Simulation summary

At the HSEsol level, NaLaS2 in R-3m shows a calculated band gap of 3.29 eV.

According to r²SCAN+rVV10, Li₂SrTe₂ (lithium strontium telluride) in P3̄m1, No. 164 has a calculated band gap of 2.79 eV.

According to HSE06, Ca₃VN₃ (calcium vanadium nitride) in Cmcm, No. 63 has a calculated band gap of 1.89 eV.

According to GW (G0W0@HSE06), AgH₆P₃ in I2₁2₁2₁, No. 24 (start: HSE06) has a calculated band gap of 3.67 eV.

At the PBE level, La₂O₂Te in I4/mmm, No. 139 shows a calculated band gap of 2.03 eV.

According to HSE06, Cr2TaWO8 in Imm2 has a calculated band gap of 1.66 eV.

At the HSE06 level, PtO2 in P63mc shows a calculated band gap of 3.01 eV. Experimentally, PtO2 (P-3m1) has a band gap of 1.8 eV (nanostructure, quoted from Jin et al.).

At the r²SCAN0 level, LuYCl₆ (lutetium yttrium chloride) in Amm2, No. 38 shows a calculated band gap of 6.04 eV.

At the r²SCAN level, LiCuFeF₆ (lithium copper iron fluoride) in P4₂nm, No. 102 shows a calculated band gap of 0.84 eV.

At the HSE06 level, KLiBe₂H₆ (potassium lithium beryllium hydride) in I4/mmm, No. 139 shows a calculated band gap of 4.15 eV.

At the HSE06 level, AlLiO₈S₂ in C2/m, No. 12 shows a calculated band gap of 7.93 eV.

According to r²SCAN, Zn₂MnO₃ (zinc manganese oxide) in Cmc2₁, No. 36 has a calculated band gap of 0.56 eV.

According to HSEsol, Tl2PbBr6 in P21/c (no spin) has a calculated band gap of 1.21 eV.

According to DD-r²SCANH, K₃P (potassium phosphide) in P3̄c1, No. 165 has a calculated band gap of 1.29 eV.

According to r²SCAN, Lu₂Zr₃O₉ (lutetium zirconium oxide) in P1, No. 1 has a calculated band gap of 4.35 eV.

According to r²SCANh, Ra₂AcNbO₆ (radium actinium niobium oxide) in I4/m, No. 87 has a calculated band gap of 4.32 eV.

According to r²SCAN+rVV10, AgHg₄IO₄ in Cc, No. 9 has a calculated band gap of 0.91 eV.

At the HSE06 level, CaF₂Hf₃S₆ in R3̄m, No. 166 shows a calculated band gap of 2.03 eV.

At the HSE06 level, pyrite-type MnTe₂ in Pa3̄, No. 205 shows a calculated band gap of 0.46 eV.

According to HSE06, Li₂MnO₂ (lithium manganese oxide) in P3̄m1, No. 164 has a calculated band gap of 4.33 eV.

At the HSE06 level, NaAgBr₃ (sodium silver bromide) in P2₁/c, No. 14 shows a calculated band gap of 0.00 eV.

At the PBE level, BaLaTe4 in P4/nbm shows a calculated band gap of 0.00 eV.

According to HSE06, Rb₂LiAgCl₆ (rubidium lithium silver chloride) in I4/mmm, No. 139 has a calculated band gap of 1.04 eV.

According to r²SCAN, intermetallic Fe₂Co₂Rh in R3̄m, No. 166 has a calculated band gap of 0.00 eV.

According to r²SCAN+rVV10, RbMn₃CrO₈ (rubidium manganese chromium oxide) in Cm, No. 8 has a calculated band gap of 0.51 eV.

At the DD-r²SCANH level, Li₃VO₄ (lithium vanadium oxide) in I4̄2m, No. 121 shows a calculated band gap of 7.54 eV. As measured, Li3VO4 (Pmn21) has an optical gap of 3.87 eV (single crystal, UV-visible transmission edge).

According to r²SCAN, intermetallic ScNiAl in P6̄2m, No. 189 (spin-unpolarized) has a calculated band gap of 0.00 eV.

According to HSE06, PdRhSe2Br2 in C2/m has a calculated band gap of 0.90 eV.

According to r²SCANh, Li3TlCl6 in R3 has a calculated band gap of 3.52 eV.

At the HSE06 level, NaLi₄TaO₅ (sodium lithium tantalum oxide) in C2/m, No. 12 shows a calculated band gap of 5.35 eV.

According to r²SCAN+U+rVV10, AlWCl8 in Cmcm has a calculated band gap of 1.40 eV.

At the r²SCAN level, orthorhombic perovskite BaO₃Ti shows a calculated band gap of 2.66 eV. Experiment gives BaO3Ti (perovskite, P4mm) a band gap of 3.3 eV (approximate).